Computed values

| compound | space group | system | functional | average volume per atom [Å³/atom] | experimental value |
|---|---|---|---|---|---|
| thortveitite-type In2Ge2O7 | C2/m | - | HSE06 | 13.0 | volume = 12.54 Å³/atom (diffraction) |
| CrB-type ScSi | Cmcm | +2% biaxial strain in the (100) plane | PBEsol | 18.1 | - |
| Ni8AuInSn2 | P3m1 | at 16 GPa | HSE06 | 12.3 | - |
| trigonal Sb2Te3 | P-3m1, no. 164 | [1-100] axis strained uniaxially by +3% | CHGNet 0.3.0+D3(BJ) (machine-learned potential) | 31.5 | unstrained Sb2Te3 (R-3m): volume = 31.24 Å³/atom (diffraction) |
| rock-salt HfC | Fm-3m | - | PBEsol | 12.2 | - |
| orthorhombic Ca7In3O2 | Cmmm, no. 65 | pressurized to 1.5 GPa | MACE-MPA-0 (machine-learned potential) | 23.6 | - |
| Zr6CrSb2 | P-62m | - | HSE06 | 21.3 | - |
| monoclinic Ca2Pd2Ag | C2/c, no. 15 | - | HSE06 | 22.2 | - |
| RuPtNi4 | C2/m | - | MACE-MPA-0 (machine-learned potential) | 12.4 | - |
| Se3S | C2 | C2 order with 0% unlike pairs | HSE06+D3 | 30.8 | - |
| Co4Rh5Zn | P4/mmm | -1% uniaxial strain along [100] | PBEsol | 12.2 | - |
| rhombohedral NaTbO2 | R-3m, no. 166 | - | MACE-MPA-0 (machine-learned potential) | 14.4 | - |
| tetragonal CsIF | I4/mmm, no. 139 | - | PBEsol | 33.1 | - |
| trigonal Hf3S5Te | P3m1, no. 156 | biaxially strained by +1.2% in the (0001) plane | BEEF-vdW | 26.0 | - |
| Hf3TiO8 | Pmmm | at 4.5 GPa | r²SCAN | 10.1 | - |
| orthorhombic In3BP4 | Amm2, no. 38 | - | MACE-MPA-0 (machine-learned potential) | 22.5 | - |